First-principles data

Crystal	Space group	System	Functional	Remark	Volume [Å³/atom]	lab value
Ca2AgCd	#225	-	DFT-PBEsol	-	25.4	-
Al2B3N5	I-4m2	at 2 GPa	DFT (r2SCAN)	-	7.5	-
chalcopyrite cadmium germanium phosphide	#122	(110)-plane biaxial strain: -2%	DFT (r2SCAN)	-	21.9	unstrained CdGeP2 (I-42d): volume 22.15 Å³/atom (diffraction)
KSePS	#9	-	DFT (r2SCAN)	-	29.2	-
GeIn2Te4	#160	-	r²SCAN+rVV10	-	29.9	-
GdAsO4	I41/amd	-	PBE0	-	13.6	-
Rh2ZnAl	#225	+1% strain applied along the [001] axis	MACE-MPA-0 (machine-learned potential)	-	13.7	-
Y3PdAl3Ge2	P-62m	-	r²SCAN+SOC	-	19.8	-
V3Nb5	P4/mmm	-	r²SCAN+rVV10+SOC	-	16.1	-
As2OSeS	P1	-1.6% biaxial strain in the (010) plane	r²SCAN+D3(BJ)	-	21.0	-
NaAuGeSe2	#13	-	MACE-MPA-0 (machine-learned potential)	-	26.6	-
Ag2HgGeS2Te2	#42	-	r²SCAN+SOC	-	27.6	-
ZnIn2SnN4	#82	-	DFT (LDA)	-	14.1	-
Na3YO3	Pm-3m	-	DFT-PBEsol	-	14.2	-
Mn2Ge	#194	(0001)-plane biaxial strain: +1%	r²SCAN+rVV10	-	13.8	-
Na2MgZnSbAs	Pmm2	-	AM05	-	24.1	-
Pb2GeSn	R-3m	-	BEEF-vdW	-	38.3	-
Ti5HfSb2	#115	-	DFT (r2SCAN)	-	18.3	-
Cd5ZnS5Te	#8	-	PET-OMat-S (machine-learned potential)	-	24.3	-
Ti2Pd3	C2/m	-	DFT-PBEsol	-	14.9	Ti2Pd3 (Cmcm): volume 15.33 Å³/atom (diffraction)
Au2ZnGeTe4	I-42m	-	DFT-PBEsol	-	29.5	-
AlGa3N4	#121	-	r²SCAN+D3(BJ)	-	11.0	-
Cd4S3Te	Cm	-	N12	-	27.1	-
ScZrRuCu	F-43m	-	mBEEF	-	17.0	-
YAgSeS	P3m1	-	HSEsol	-	24.0	-
monoclinic tungsten(VI) oxide	#14	-	hybrid DFT (HSE06)	doubtful	13.8	volume 13.22 Å³/atom (diffraction)
Ga5Al2As4Sb3	#160	(10-10)-plane biaxial strain: -1.5%	HISS	-	24.5	-
Ba2AuP	Fm-3m	+1.5% biaxial strain in the (111) plane	DFT (r2SCAN)	-	31.2	-
LiNbO3-type ZnTiO3	R3c	+0.8% uniaxial strain along [1-100]	DFT (r2SCAN)	-	10.3	-
D022 TaNi3	I4/mmm	+1.2% biaxial strain in the (100) plane	EAM (force field)	-	12.0	unstrained TaNi3 (I4/mmm): volume 12.26 Å³/atom (diffraction)
Hg2GeO4	Fddd	-	PET-OMat-S (machine-learned potential)	-	15.9	volume 14.35 Å³/atom (diffraction)
BaRhSiGe2	#42	-	BEEF-vdW	-	21.2	-